DFT results

Task: estimate the DFT-PBEsol result for MoSi2-type PdTi₂ (I4/mmm).
Answer: room-temperature resistivity 15 uOhm cm

Measurements on Li (Im-3m) find a resistivity of 9.47 μΩ cm (298 K).
Q: What does DFT-PBEsol give for bcc metallic lithium?
A: The room-temperature resistivity is 11 uOhm cm.

Task: estimate the DFT-PBEsol result for ordered W₀.₂₅Mo₀.₇₅ (P4/mmm).
Answer: room-temperature resistivity 5 uOhm cm

Q: What does DFT-r2SCAN give for gamma-CuTi-type AgZr?
A: The room-temperature resistivity is 16 uOhm cm.

Q: What does DFT-PBEsol give for NiAs-type nickel monosulfide (at 15 GPa)?
A: The room-temperature resistivity is 34 uOhm cm.

As measured, VB2 (P6/mmm) has a resistivity of 16 μΩ cm.
Q: What does DFT-r2SCAN give for AlB2-type vanadium diboride (P6/mmm)?
A: The room-temperature resistivity is 8 uOhm cm.

Q: What does DFT-r2SCAN give for the Ru-Cu compound RuCu (P-6m2) (remark: doubtful)?
A: The room-temperature resistivity is 17 uOhm cm.

Task: estimate the DFT-PBEsol result for ordered Zr₀.₅Ti₀.₅N (P-6m2).
Answer: room-temperature resistivity 16 uOhm cm

Measurements on unstrained RuAl (Pm-3m) find a resistivity of 14.3 μΩ cm (polycrystal, 300 K, van der Pauw).
Task: estimate the DFT-PBEsol result for CsCl-type ruthenium aluminide (+1.6% uniaxial strain along [110], other dimensions held).
Answer: room-temperature resistivity 7 uOhm cm

Q: What does DFT-r2SCAN give for the vanadium niobium carbide VNbC₂ (P-6m2)?
A: The room-temperature resistivity is 26 uOhm cm.

Experimentally, unstrained CoSi2 (fluorite, Fm-3m) has a resistivity of 15 μΩ cm (298 K, approximate).
Task: estimate the DFT-r2SCAN result for fluorite-type CoSi2 (Fm-3m) (+1.5% uniaxial strain along [001], other dimensions held).
Answer: room-temperature resistivity 9 uOhm cm

Q: What does DFT-PBEsol give for the titanium molybdenum nitride TiMoN (I4₁md) (on the lattice of WMoN)?
A: The room-temperature resistivity is 67 uOhm cm.

Experimentally, AlCTi2 (P63/mmc) has a resistivity of 22.6 μΩ cm (298 K, electrical conductivity).
Q: What does DFT-r2SCAN give for AlCTi₂ MAX phase (P6₃/mmc)?
A: The room-temperature resistivity is 11 uOhm cm.

Q: What does DFT-PBEsol give for Ti2RuAl (P4/mmm)?
A: The room-temperature resistivity is 63 uOhm cm.

Q: What does DFT-PBEsol give for the Ru-Ir compound Ru₃Ir (P-6m2)?
A: The room-temperature resistivity is 7 uOhm cm.

When TiB2 (P6/mmm) is measured, the resistivity is 6.7 μΩ cm (single crystal, 298 K, 16.5 and 90 deg from growth axis).
Task: estimate the DFT-r2SCAN result for AlB2-type titanium diboride (P6/mmm).
Answer: room-temperature resistivity 7 uOhm cm

In the lab, unstrained AgMg (Pm-3m) shows a resistivity of 4.873 μΩ cm.
Q: What does DFT-PBEsol give for B2 AgMg (Pm-3m) (+2.4% biaxial strain in the (110) plane, other dimensions held)?
A: The room-temperature resistivity is 5 uOhm cm.

Q: What does DFT-r2SCAN give for CuRu3 (P4/mmm)?
A: The room-temperature resistivity is 21 uOhm cm.

In experiments on HfN (fcc, Fm-3m), the resistivity is 33 μΩ cm.
Q: What does DFT-PBEsol give for hafnium mononitride (P6₃/mmc)?
A: The room-temperature resistivity is 14 uOhm cm.

Experimentally, Ir (Fm-3m) at ambient pressure has a resistivity of 5.26 μΩ cm (300 K, electrical conductivity).
Q: What does DFT-r2SCAN give for fcc Ir (Fm-3m) (at 7.5 GPa)?
A: The room-temperature resistivity is 4 uOhm cm.

Q: What does DFT-PBEsol give for rock-salt yttrium monosulfide (remark: doubtful)?
A: The room-temperature resistivity is 20 uOhm cm.

Q: What does DFT-PBEsol give for the Ti-Ag-Al compound TiAgAl₂ (P-6m2)?
A: The room-temperature resistivity is 23 uOhm cm.

In experiments on TiC (Fm-3m), the resistivity is 50 μΩ cm (293 K).
Task: estimate the DFT-PBEsol result for cubic titanium monocarbide.
Answer: room-temperature resistivity 12 uOhm cm

Task: estimate the DFT-r2SCAN result for BV₂ (P-3m1) (on the lattice of CV2).
Answer: room-temperature resistivity 19 uOhm cm

Measurements on LuAuGe (P63mc) at ambient pressure find a resistivity of 90 μΩ cm (polycrystal, 300 K).
Task: estimate the DFT-PBEsol result for LuAuGe (P63mc) (at 4 GPa) (remark: doubtful).
Answer: room-temperature resistivity 62 uOhm cm

Experiment gives unstrained AuGa2 (Fm-3m) a resistivity of 13 μΩ cm (295 K, quoted from Jan et al.).
Q: What does DFT-r2SCAN give for AuGa2 (Fm-3m) (+1.5% biaxial strain in the (001) plane)?
A: The room-temperature resistivity is 10 uOhm cm.

Q: What does DFT-r2SCAN give for L12 GeNi₃ (at 4 GPa) (remark: doubtful)?
A: The room-temperature resistivity is 36 uOhm cm.

Q: What does DFT-PBEsol give for ordered WGe₀.₅Si₁.₅ (P4mm)?
A: The room-temperature resistivity is 13 uOhm cm.

Q: What does DFT-r2SCAN give for B2 ScRu (Pm-3m)?
A: The room-temperature resistivity is 7 uOhm cm.

In the lab, CuPd (Pm-3m) at ambient pressure shows a resistivity of 5.48 μΩ cm (polycrystal, 295 K, resistometry).
Task: estimate the DFT-PBEsol result for β-CuPd (at 5 GPa).
Answer: room-temperature resistivity 4 uOhm cm

Task: estimate the DFT-PBEsol result for the Ta-Mo compound TaMo (P4/nmm).
Answer: room-temperature resistivity 5 uOhm cm

Q: What does DFT-PBEsol give for the molybdenum niobium aluminum carbide MoNbAlC (P-6m2)?
A: The room-temperature resistivity is 20 uOhm cm.